{"formula": "PbHfSi4N8", "sg": "R3m, rhombohedral", "xc": "HSE06@PBE", "theoretical band gap [eV]": 1.33}
{"formula": "K2TeCl6", "sg": "Fm-3m", "xc": "PBE", "formation energy [eV/atom]": -1.28}
{"formula": "CrNaSe2(11-20) surface", "sg": "R-3m, rhombohedral", "case": "slab thickness = 7.4 Å", "xc": "PBEsol0", "largest spin moment on one atom [μB]": 3.112}
{"formula": "ScLuSi2O7", "sg": "C2, monoclinic", "case": "neutral vacant oxygen site (Va_O) (site 3 of 4), 33-atom simulation cell", "xc": "PBEsol", "mean outward shift of the defect site's first shell of neighbours [Å]": -0.302, "largest shift of a host atom [Å]": 0.314}
{"formula": "HfZr2CN2", "sg": "I4mm", "case": "(110) surface, 9.2 Å film", "xc": "SevenNet-0 (machine-learned potential)", "surface energy [J/m2]": 1.22}
{"formula": "MoWS4", "sg": "P-3m1, trigonal", "case": "neutral interstitial sulfur (S_i), 48-atom cell, μ_i = μ_i(pure element)", "xc": "r²SCAN+rVV10", "remark": "doubtful: it includes the strain energy of another functional's geometry", "formation energy [eV]": 2.82}
{"formula": "HfWIr2O8", "sg": "Pmmm", "xc": "LDA", "volume [Å³/atom]": 10.9}
{"formula": "GeSiO4", "sg": "P21", "case": "(001) surface, 21.4 Å film", "xc": "PBE+D3(BJ)", "theoretical smallest direct gap [eV]": 2.548}
{"formula": "GaAlB2N4", "sg": "P3m1", "case": "(11-20) surface, 4.3 Å film", "xc": "AM05", "ionization potential [eV]": 4.89}
{"formula": "Mg2SrN2", "sg": "P-3m1, trigonal", "case": "neutral vacant nitrogen site (Va_N), 30-atom simulation cell", "xc": "PBE", "mean outward shift of the defect site's first shell of neighbours [Å]": 0.101, "largest shift of a host atom [Å]": 0.107}
{"formula": "rock salt PbSe", "sg": "Fm-3m, cubic", "xc": "PBE", "bulk modulus [GPa]": 47, "measured": "bulk modulus 54 GPa (clausthalite)"}
{"formula": "SnSi2C3", "sg": "Imm2, orthorhombic", "xc": "PET-MAD-S 1.6 (machine-learned potential)", "remark": "without LO-TO splitting", "highest zone-center phonon [cm-1]": 809}
{"formula": "ZnGeBr6", "sg": "R3", "xc": "PET-MAD-S 1.6+D3(BJ) (machine-learned potential)", "remark": "without LO-TO splitting", "highest zone-center phonon [cm-1]": 246}
{"formula": "Co", "case": "film, in (110) orientation,, ≈8 Å thick, Co → Ni substitution at the outermost Co sites", "xc": "r2SCAN", "magnetic moment [μB/atom]": 1.50}
{"formula": "AgPS3(110) surface", "sg": "C2/m, monoclinic", "case": "slab thickness = 5.7 Å", "xc": "vdW-DF-cx", "remark": "doubtful: it includes the strain energy of another functional's geometry", "surface energy [J/m2]": 0.22}
{"formula": "InAgLi2", "sg": "F-43m, cubic", "xc": "PBEsol", "lattice constant a [Å]": 6.484, "density [g/cm³]": 5.765, "mean distance to the nearest neighbour [Å]": 2.807, "shortest distance between two atoms [Å]": 2.807, "measured": "a = 6.572 Å (diffraction)"}
{"formula": "CsCl-type CoBe", "case": "neutral antisite cobalt on the beryllium sublattice (Co_Be), 32-atom simulation cell", "xc": "PBE", "remark": "doubtful: the average over energy may be far from the value at the Fermi level itself, and can even change the other way", "density of states within about 0.4 eV of the Fermi level [states/eV per atom]": 0.942, "spin polarisation near the Fermi level [%]": -37.91}
{"formula": "MoSeS", "sg": "C2/m, monoclinic", "case": "ultrathin sheet, 2 ML", "xc": "HSE06@PBE", "theoretical band gap [eV]": 1.76, "measured": "MoSeS (P3m1): optical gap 1.78 eV (film, 1 layer, 0 K, photoluminescence of the neutral exciton)"}
{"formula": "AlScCO", "sg": "R-3m, rhombohedral", "xc": "AM05", "theoretical widest gap near the Fermi level [eV]": 0.289, "theoretical gap between filled and empty levels [eV]": 0.289}
{"formula": "Ge3Si3N8", "sg": "Imm2, orthorhombic", "xc": "PBE0", "theoretical widest gap near the Fermi level [eV]": 4.235, "theoretical gap between filled and empty levels [eV]": 4.235}
{"formula": "AlGa4PAs4", "sg": "P1, triclinic", "case": "neutral vacant gallium site (Va_Ga) (site 3 of 4), 30-atom simulation cell", "xc": "PBE", "net spin moment of the cell [μB]": 1, "largest spin moment on one atom [μB]": 0.115}
{"formula": "InGaS2", "sg": "P63mc", "case": "sheet, 1 layer", "xc": "PBE+D3(BJ)", "formation energy [eV/atom]": -0.58}
{"formula": "AlGaInSb3", "sg": "Imm2, orthorhombic", "xc": "PBEsol", "volume [Å³/atom]": 30.7}
{"formula": "PtTiSi2", "sg": "Pm, monoclinic", "case": "neutral antisite silicon on the platinum sublattice (Si_Pt) (next to 6 Si and 4 Ti), 32-atom simulation cell", "xc": "PBEsol", "mean outward shift of the defect site's first shell of neighbours [Å]": 0.004, "largest shift of a host atom [Å]": 0.253}
{"formula": "ZnCdSb3I", "sg": "Cc, monoclinic", "xc": "LDA", "lattice constant a [Å]": 8.526, "lattice constant b [Å]": 9.999, "lattice constant c [Å]": 8.471, "density [g/cm³]": 6.284, "mean distance to the nearest neighbour [Å]": 2.670, "β of the conventional cell [°]": 101.3}
{"formula": "3R-GaCuO2(11-20) surface", "case": "slab thickness = 8.9 Å", "xc": "LDA", "ionization potential [eV]": 5.15}
{"formula": "Fe5PtNi4", "sg": "Pmmm", "xc": "PBE", "lattice constant a [Å]": 2.581, "lattice constant b [Å]": 3.603, "lattice constant c [Å]": 12.82}
{"formula": "PtPdS2(110) surface", "sg": "Pmm2, orthorhombic", "case": "slab thickness = 9.0 Å", "xc": "PBEsol", "ionization potential [eV]": 5.47}
{"formula": "ZnMgO2(010) surface", "sg": "C2/m, monoclinic", "case": "slab thickness = 6.0 Å", "xc": "r²SCAN+D3(BJ)", "electron affinity [eV]": 3.51}
{"formula": "AuSn4", "sg": "C2/c", "case": "neutral Au vacancy, 30-atom cell, Au-rich", "xc": "PBEsol", "formation energy [eV]": 0.92}
{"formula": "Co5Ni", "sg": "P2/m", "case": "(001) surface, 12.0 Å film", "xc": "MEAM (force field)", "surface energy [J/m2]": 1.78}
{"formula": "ZrHfSe2Te2", "sg": "P3m1, trigonal", "xc": "LDA", "density of states within about 0.4 eV of the Fermi level [states/eV per atom]": 0.217}